Simulation summary

PET-OMAD-S (machine-learned potential) gives tetragonal AlNaTe2 (#140) ((001) plane strained biaxially by -0.5%) a volume of 27.8 Å³/atom.
r2SCAN gives orthorhombic V2Ti2HfN5 (#71) (applied [100]–[001] shear of +3%) a density of states within about 0.2 eV of the Fermi level of 0.616 states/eV per atom.
r2SCAN gives a two-dimensional crystal of Bi2MnTe4 an ionization potential of 5.06 eV.
PBEsol predicts that In2GaAlAs4 (I-4) has a lattice constant a of 5.884 Å, a lattice constant c of 11.71 Å, a density of 5.126 g/cm³ and a mean distance to the nearest neighbour of 2.505 Å.
PBEsol gives tetragonal lead titanate ((110) plane strained biaxially by -0.8%) a lattice constant a of 3.855 Å, a density of 8.019 g/cm³, a mean distance to the nearest neighbour of 1.991 Å, a shortest distance from O to its first shell of neighbours of 1.769 Å, a longest distance from O to its first shell of neighbours of 1.961 Å and a strain normal to the (110) plane of 0.446 %. Experimentally, unstrained PbTiO3 (P4mm) has a density of 7.72 g/cm³ (ceramic). Experimentally, unstrained PbTiO3 (tetragonal perovskite, P4mm) has a = 3.896, c = 4.144 Å (298 K).
PBEsol gives trigonal GaCu2ScO4 (#164) a bulk modulus of 154 GPa.
SevenNet-l3i5 (machine-learned potential) gives tetragonal ZrHfSr3O7 (#107) a lowest optical phonon at the zone centre (negative if imaginary) of -36.68 cm⁻¹.
LDA+U gives orthorhombic ZnCu3O4 (#25) a density of states within about 0.2 eV of the Fermi level of 0.426 states/eV per atom.
PBE predicts that E-phase NiTiSi (at 6 GPa) has a volume of 12.8 Å³/atom. In experiments on NiTiSi (Pnma) at ambient pressure, the volume is 13.19 Å³/atom (diffraction).
PBE gives orthorhombic SrSi6N8 (#44) (remark: doubtful: it includes the strain energy of another functional's geometry) a formation energy of -1.16 eV/atom.
r2SCAN gives triclinic Ti5HfN6 (#2) a density of states within about 0.4 eV of the Fermi level of 0.390 states/eV per atom.
LDA predicts that a two-dimensional crystal of Ge4P2BrCl (+6% in-plane uniaxial strain perpendicular to the shortest lattice vector) (remark: doubtful) has an ionization potential of 5.63 eV.
LDA gives trigonal Al3B3N4P2 (#156) (remark: doubtful: it includes the strain energy of another functional's geometry) a formation energy of -0.24 eV/atom.
PET-OMat-S (machine-learned potential) gives tetragonal CdZnMg2O4 (#115) (uniaxial [110] strain of +2%) a volume of 13.4 Å³/atom.
PBEsol gives rhombohedral Ta3LaPb3O12 (#160) a hole mass (harmonic mean over directions) of 0.842 m_e.
PBEsol predicts that a sheet of WSSe has an ionization potential of 5.39 eV.
PBE gives cubic manganese ditelluride (#205) a density of 6.909 g/cm³, a mean distance to the nearest neighbour of 2.751 Å, a lattice constant a of 6.681 Å and a mean distance from the Mn site to its 6 nearest neighbours of 2.751 Å. Experiment gives it a density of 6.15 g/cm³ (from lattice constant) and a = 6.95 Å (C2 (pyrite type), diffraction).
Stillinger-Weber (force field) predicts that monoclinic Zn3CdSe2Te2 (#6) (at 1 GPa) has a volume of 26.3 Å³/atom.
HSE06+D3(BJ) gives Hg3S2Se (I-4m2) (on the lattice of Cd3S2Se) a calculated band gap of 0.25 eV.
PBEsol gives cubic potassium hexafluorosilicate (uniaxial [111] strain of -1.5%) a lowest optical phonon at the zone centre (negative if imaginary) of 36.71 cm⁻¹, a mean electronic relative permittivity of 1.923, a long-wavelength refractive index (mean over directions) of 1.387 and a birefringence (extraordinary less ordinary index) of 0.001. Experiment gives unstrained K2SiF6 (hieratite, cubic, Fm-3m) a refractive index of 1.347 (at 589 nm).
HSE06@PBE predicts that FeSi-type RuSi (P213) has a calculated smallest direct gap of 0.460 eV. Measurements on RuSi (P213) find a band gap of 0.31 eV (activated resistivity).
rev-vdW-DF2 predicts that tetragonal FeNiSe2 (#115) (remark: not the ground state) has a density of 6.304 g/cm³, a mean distance to the nearest neighbour of 2.342 Å, a lattice constant a of 3.638 Å, a lattice constant c of 5.424 Å and a mean distance from the Ni site to its 8 nearest neighbours of 2.457 Å.
r2SCAN predicts that orthorhombic ordered Sn0.625Ge0.375O (#44) ((001) plane strained biaxially by +0.75%) has a calculated smallest direct gap of 0.798 eV.
PBE+SOC gives tetragonal copper dialuminide (#139) a density of states within about 0.2 eV of the Fermi level of 0.383 states/eV per atom.